Calculated properties

1. SrLi2PtPb in I4mm: DFT (r2SCAN) (remark: doubtful: two programs disagree under PBEsol) lattice parameter c 13.42 Å
2. YPd2Al3 in P6/mmm, +1.5% biaxial strain in the (10-10) plane: DFT (r2SCAN) lattice parameter c 4.267 Å, density 5.954 g/cm3, average nearest-neighbor distance 2.705 Å, min. Al–1NN distance 2.628 Å, maximum first-shell Al–neighbour separation r_max 2.721 Å, εzz (z normal to the (10-10) plane) -1.002 %
3. Rb3TlCl4 in I4/mmm, +1.5% biaxial strain in the (100) plane: DFT (r2SCAN) lattice parameter c 13.32 Å, density 3.450 g/cm3, average nearest-neighbor distance 3.268 Å, min. Tl–1NN distance 3.268 Å, maximum first-shell Tl–neighbour separation r_max 3.331 Å, εzz (z normal to the (100) plane) -0.404 %
4. delafossite AgInO2 in R-3m, -1.6% biaxial strain in the (11-20) plane: DFT-PBEsol lattice parameter c 18.52 Å, density 7.339 g/cm3, average nearest-neighbor distance 2.064 Å, min. Ag–1NN distance 2.035 Å, maximum first-shell Ag–neighbour separation r_max 2.035 Å, εzz (z normal to the (11-20) plane) 1.639 % [measured: unstrained AgInO2 (R-3m): a = 3.277, c = 18.878 Å (diffraction)]
5. Ta2AlC MAX phase, -2.4% biaxial strain in the (10-10) plane: DFT (r2SCAN) lattice parameter c 13.59 Å, density 12.03 g/cm3, average nearest-neighbor distance 2.314 Å, min. Ta–1NN distance 2.155 Å, maximum first-shell Ta–neighbour separation r_max 2.182 Å, εzz (z normal to the (10-10) plane) 1.845 % [measured: unstrained Ta2AlC (P63/mmc): a = 3.079, c = 13.854 Å (polycrystal, experiment), density = 11.82 g/cm³]
6. Na2MoBr6 in R-3, -3% uniaxial strain along [11-20]: r²SCAN+rVV10 lattice parameter c 17.98 Å, density 4.090 g/cm3, average nearest-neighbor distance 2.621 Å, min. Br–1NN distance 2.545 Å, maximum first-shell Br–neighbour separation r_max 2.957 Å, ⟨ε⊥⟩ 0.970 %
7. Ba2CoO3 in Immm: DFT (r2SCAN) (remark: doubtful: two programs disagree under PBEsol) lattice parameter c 12.98 Å
8. PbTi2SnO6 in Amm2, No. 38, +1.2% biaxial strain in the (001) plane: DFT (r2SCAN) (remark: doubtful: two programs disagree under PBEsol) lattice parameter c 8.992 Å
9. 10H-SiC in P3m1, No. 156, +1% biaxial strain in the (10-10) plane: DFT (r2SCAN) lattice parameter c 25.43 Å, density 3.168 g/cm3, average nearest-neighbor distance 1.888 Å, min. Si–1NN distance 1.887 Å, maximum first-shell Si–neighbour separation r_max 1.911 Å, εzz (z normal to the (10-10) plane) -0.297 % [measured: unstrained SiC (10H, P3m1): a = 3.08, c = 25.18 Å; unstrained SiC (moissanite (hexagonal), P63mc): density = 3.2 g/cm³]
10. ZnO, -1.2% biaxial strain in the (10-10) plane: hybrid DFT (HSE06) lattice parameter c 5.161 Å, density 5.722 g/cm3, average nearest-neighbor distance 1.971 Å, min. Zn–1NN distance 1.971 Å, maximum first-shell Zn–neighbour separation r_max 1.980 Å, εzz (z normal to the (10-10) plane) 1.281 % [measured: unstrained ZnO (P63mc): density = 5.67 g/cm³ (298 K); unstrained ZnO (wurtzite, P63mc): a = 3.24, c = 5.196 Å]
11. γ-InSe in R3m, No. 160, -2% uniaxial strain along [1-100]: HSE06+D3 lattice parameter c 25.84 Å, density 5.398 g/cm3, average nearest-neighbor distance 2.626 Å, min. Se–1NN distance 2.626 Å, maximum first-shell Se–neighbour separation r_max 2.637 Å, ⟨ε⊥⟩ 0.454 % [measured: unstrained InSe (gamma polytype, rhombohedral, R3m): a = 4.002, c = 24.961 Å (X-ray diffraction); unstrained InSe (rhombohedral, R3m): density = 5.59 g/cm³]
12. LiAg2SbS4 in I-4, No. 82, -1% uniaxial strain along [110]: hybrid DFT (HSE06) lattice parameter c 11.30 Å, density 4.177 g/cm3, average nearest-neighbor distance 2.417 Å, min. Sb–1NN distance 2.352 Å, maximum first-shell Sb–neighbour separation r_max 2.353 Å, ⟨ε⊥⟩ 0.351 %
13. CaSn2S3 in I4/mmm, No. 139, +1% uniaxial strain along [100]: DFT-PBEsol lattice parameter c 17.20 Å, density 4.399 g/cm3, average nearest-neighbor distance 2.825 Å, min. Ca–1NN distance 2.815 Å, maximum first-shell Ca–neighbour separation r_max 2.863 Å, ⟨ε⊥⟩ -0.295 %
14. Ti4ZnInO2 in P-6m2, No. 187, -2.4% biaxial strain in the (10-10) plane: DFT (r2SCAN) lattice parameter c 13.45 Å, density 6.339 g/cm3, average nearest-neighbor distance 2.261 Å, min. Zn–1NN distance 2.712 Å, maximum first-shell Zn–neighbour separation r_max 3.050 Å, εzz (z normal to the (10-10) plane) 2.260 %
15. Ag2WS4 in I-42m, +2% uniaxial strain along [100]: r²SCAN+rVV10 lattice parameter c 9.477 Å, density 5.195 g/cm3, average nearest-neighbor distance 2.321 Å, min. S–1NN distance 2.236 Å, maximum first-shell S–neighbour separation r_max 2.542 Å, ⟨ε⊥⟩ -0.686 %
16. Zn4InGaO7 in P63/mmc, No. 194, -1.2% biaxial strain in the (11-20) plane: DFT (r2SCAN) lattice parameter c 32.44 Å, density 6.128 g/cm3, average nearest-neighbor distance 1.957 Å, min. Ga–1NN distance 1.891 Å, maximum first-shell Ga–neighbour separation r_max 1.954 Å, εzz (z normal to the (11-20) plane) 1.327 % [measured: unstrained Zn4InGaO7 (P63/mmc): a = 3.285, c = 32.906 Å (single crystal, single-crystal XRD)]
17. GeZr2S3Se3 in P3m1, No. 156, +0.75% biaxial strain in the (10-10) plane: r²SCAN+rVV10 lattice parameter c 18.11 Å, density 4.631 g/cm3, average nearest-neighbor distance 2.563 Å, min. Se–1NN distance 2.563 Å, maximum first-shell Se–neighbour separation r_max 2.684 Å, εzz (z normal to the (10-10) plane) -0.262 %
18. LiCuInAlTe4 in I-4, No. 82, +1% uniaxial strain along [110]: DFT (r2SCAN) lattice parameter c 12.44 Å, density 4.972 g/cm3, average nearest-neighbor distance 2.654 Å, min. Cu–1NN distance 2.608 Å, maximum first-shell Cu–neighbour separation r_max 2.618 Å, ⟨ε⊥⟩ -0.272 %
19. NaTlSSe in I212121, No. 24: DFT (r2SCAN) (remark: doubtful: two programs disagree under PBEsol) lattice parameter c 10.87 Å
20. stannite Cu2ZnSiTe4 in I-42m, -1.2% biaxial strain in the (100) plane: DFT (r2SCAN) lattice parameter c 11.76 Å, density 5.771 g/cm3, average nearest-neighbor distance 2.560 Å, min. Te–1NN distance 2.544 Å, maximum first-shell Te–neighbour separation r_max 2.664 Å, εzz (z normal to the (100) plane) 1.322 % [measured: unstrained Cu2ZnSiTe4 (stannite, I-42m): a = 5.972, c = 11.797 Å (300 K), density = 5.77 g/cm³ (300 K, X-ray)]
21. 3R-MoSe2, +1.5% uniaxial strain along [11-20]: r²SCAN+D3(BJ) lattice parameter c 19.39 Å, density 6.819 g/cm3, average nearest-neighbor distance 2.522 Å, min. Mo–1NN distance 2.522 Å, maximum first-shell Mo–neighbour separation r_max 2.535 Å, ⟨ε⊥⟩ -0.357 % [measured: unstrained MoSe2 (2H, P63/mmc): density = 6.98 g/cm³; unstrained MoSe2 (3R, R3m): a = 3.292, c = 19.392 Å]
22. scheelite-type LuVO4, +1.2% biaxial strain in the (110) plane: DFT (r2SCAN) lattice parameter c 11.12 Å, density 7.001 g/cm3, average nearest-neighbor distance 1.819 Å, min. V–1NN distance 1.720 Å, maximum first-shell V–neighbour separation r_max 1.732 Å, εzz (z normal to the (110) plane) -1.073 % [measured: LuVO4 (zircon-type, I41/amd): density = 6.266 g/cm³ (single crystal, 296 K, X-ray density, single-crystal X-ray diffraction)]
23. Cd2SnSiAs4 in I-42m, No. 121, +2.4% uniaxial strain along [100]: DFT (r2SCAN) lattice parameter c 12.20 Å, density 5.308 g/cm3, average nearest-neighbor distance 2.483 Å, min. As–1NN distance 2.388 Å, maximum first-shell As–neighbour separation r_max 2.677 Å, ⟨ε⊥⟩ -0.842 %
24. HgI3 in C2, No. 5: DFT-PBEsol (remark: doubtful) lattice parameter c 9.194 Å
25. Ga2TeSe in P-6m2, No. 187, -1.2% uniaxial strain along [11-20]: HSE06+D3 lattice parameter c 16.69 Å, density 5.210 g/cm3, average nearest-neighbor distance 2.501 Å, min. Se–1NN distance 2.499 Å, maximum first-shell Se–neighbour separation r_max 2.511 Å, ⟨ε⊥⟩ 0.164 %
26. YCrF6 in R-3, -4.5% biaxial strain in the (0001) plane: hybrid DFT (HSE06) (remark: doubtful: two programs disagree under PBEsol) lattice parameter c 14.35 Å, εzz (z normal to the (0001) plane) 1.652 %
27. WRu3Al2 in P4/mmm, No. 123, +2% biaxial strain in the (100) plane: DFT (r2SCAN) lattice parameter c 9.296 Å, density 10.61 g/cm3, average nearest-neighbor distance 2.616 Å, min. Al–1NN distance 2.578 Å, maximum first-shell Al–neighbour separation r_max 3.204 Å, εzz (z normal to the (100) plane) -1.797 %
28. MgCN2 in R-3m, No. 166, +2% biaxial strain in the (11-20) plane: DFT (r2SCAN) lattice parameter c 14.41 Å, density 2.405 g/cm3, average nearest-neighbor distance 1.474 Å, min. Mg–1NN distance 2.207 Å, maximum first-shell Mg–neighbour separation r_max 2.250 Å, εzz (z normal to the (11-20) plane) -1.224 % [measured: unstrained MgCN2 (R-3m): a = 3.273, c = 14.128 Å (powder X-ray diffraction)]
29. CdMgSTe in Pmm2, No. 25, -2.25% biaxial strain in the (100) plane: DFT (r2SCAN) lattice parameter c 5.926 Å, density 4.366 g/cm3, average nearest-neighbor distance 2.565 Å, min. S–1NN distance 2.461 Å, maximum first-shell S–neighbour separation r_max 2.591 Å
30. Ga2AlSb3 in I-4m2, No. 119, +1.2% uniaxial strain along [100]: DFT (r2SCAN) lattice parameter c 18.32 Å, density 5.025 g/cm3, average nearest-neighbor distance 2.665 Å, min. Sb–1NN distance 2.659 Å, maximum first-shell Sb–neighbour separation r_max 2.680 Å, ⟨ε⊥⟩ -0.278 %
31. K2ThBr6 in P-31m, +1% uniaxial strain along [11-20]: r²SCAN+D3(BJ) lattice parameter c 6.384 Å, density 3.646 g/cm3, average nearest-neighbor distance 2.945 Å, min. K–1NN distance 3.269 Å, maximum first-shell K–neighbour separation r_max 3.281 Å, ⟨ε⊥⟩ -0.305 %
32. Pb5Si3 in Amm2, No. 38: DFT (r2SCAN) (remark: doubtful: two programs disagree under PBEsol) lattice parameter c 14.29 Å